Computed values

- WBeN2 (R3m, No. 160): r2SCAN shear modulus 196 GPa, elastic modulus 485 GPa
- NiMgLaN2 (Pmmn, No. 59): r2SCAN mean atomic volume 16 Å3/atom
- CuF (cuprous fluoride) (I4/mmm, No. 139): r2SCAN ΔH_f -1.1 eV/atom
- Y7B (Amm2): r2SCAN ρ_calc 4.41 g cm⁻³, energy relative to competing phases 17 meV/atom, atomisation energy per atom 4.48 eV/atom, density of states at the Fermi level 0.75 per eV per atom
- YFeInGaN4 (Pca21): r2SCAN total magnetic moment per atom 0.0 Bohr magnetons per atom
- CaSO4 (calcium sulphate) (I-4, No. 82): r2SCAN mean atomic volume 13 Å3/atom; vs expt.: CaSO4 (Cmcm): volume 12.73 Å³/atom (diffraction)
- YFe2BeSi (I4mm), double counting: fixed, bands: r2scan, kelvin: 600: r2SCAN+DMFT at 600 K with a fixed double counting, paramagnetic DMFT gap in the paramagnetic phase 0.0 eV
- BiCa2O4(011) (Pbam, No. 55): r2SCAN work function φ 3.9 eV
- Al2Ag3La3 (Cmcm, No. 63): r2SCAN ΔH_f -0.4 eV/atom
- TiO(NO3)2 (C2/m): r2SCAN+rVV10 total magnetic moment per atom 0.0 Bohr magnetons per atom
- Ba3B16O8 (C2, No. 5): r2SCAN mean atomic volume 11 Å3/atom
- La2Th3 (I4/mmm): r2SCAN+rVV10 ΔH_f 0.0 eV/atom
- TaNb2O5 (P-1): r2SCAN (remark: the magnetic order is undecided) maximum local magnetic moment 0.07 μB, μ_0M 0.02 T, magnitude of the spin polarization at the Fermi level 6 %
- Ru2ScGe (Fm-3m, No. 225): r2SCAN mean atomic volume 15 Å3/atom
- TiGaO3 (Pnnm, No. 58): r2SCAN+U ΔH_f -2.7 eV/atom
- TiAl2Te5 (C2/m, No. 12): r2SCAN+rVV10 mean atomic volume 30 Å3/atom
- ScHf3N4 (Pm-3m): r2SCAN shear modulus 184 GPa, elastic modulus 449 GPa
- AlCdGeAs3 (C2, No. 5): r2SCAN+rVV10 ΔH_f -0.3 eV/atom
- Ga3Pd4Sc(01-12) (R3, No. 146): r2SCAN surface formation energy 1.5 J/m2
- Mn6WNb (P4/mmm, No. 123): r2SCAN (remark: the magnetic order is undecided) maximum local magnetic moment 3.78 μB, μ_0M 0.98 T, magnitude of the spin polarization at the Fermi level 2 %, FM stabilisation energy against the most favourable competing order -56 meV per magnetic atom
- W3HfRb2O12(0001) (R-3m, No. 166): r2SCAN+rVV10 surface formation energy 1.4 J/m2
- NiCo5Ge3 (Pnma, No. 62), double counting: fixed, bands: pbesol, kelvin: 600: PBEsol+DMFT at 600 K with a fixed double counting, paramagnetic DMFT gap in the paramagnetic phase 0.0 eV, m*/m_band (DMFT) 1.73, coefficient of the T-linear electronic heat capacity per formula unit in DMFT 49.4 mJ/(mol K²), largest dynamically screened local magnetic moment along a single axis in the paramagnetic phase (DMFT) 0.44 μB, largest single-axis instantaneous local moment from dynamical mean-field theory 1.46 μB
- PdIn2GeTe5 (P63/mmc): r2SCAN+rVV10 (remark: the magnetic order is undecided) maximum local magnetic moment 0.17 μB, μ_0M 0.02 T, magnitude of the spin polarization at the Fermi level 12 %
- Bi3Sn2Ag (P3m1, No. 156): PET-MAD, harmonic, on a structure that the potential relaxed and DFT didn't lowest Γ-point optical phonon frequency from a machine-learned potential (negative if imaginary) 3 cm-1, highest Γ-point phonon frequency without LO-TO splitting (machine-learning potential) 185 cm-1, lowest cell-doubling zone-boundary phonon frequency (MLIP, imaginary modes shown as negative) -14 cm-1, most negative phonon frequency (MLIP, 0 if no imaginary modes) -14 cm-1, maximum phonon frequency (machine-learning potential) 188 cm-1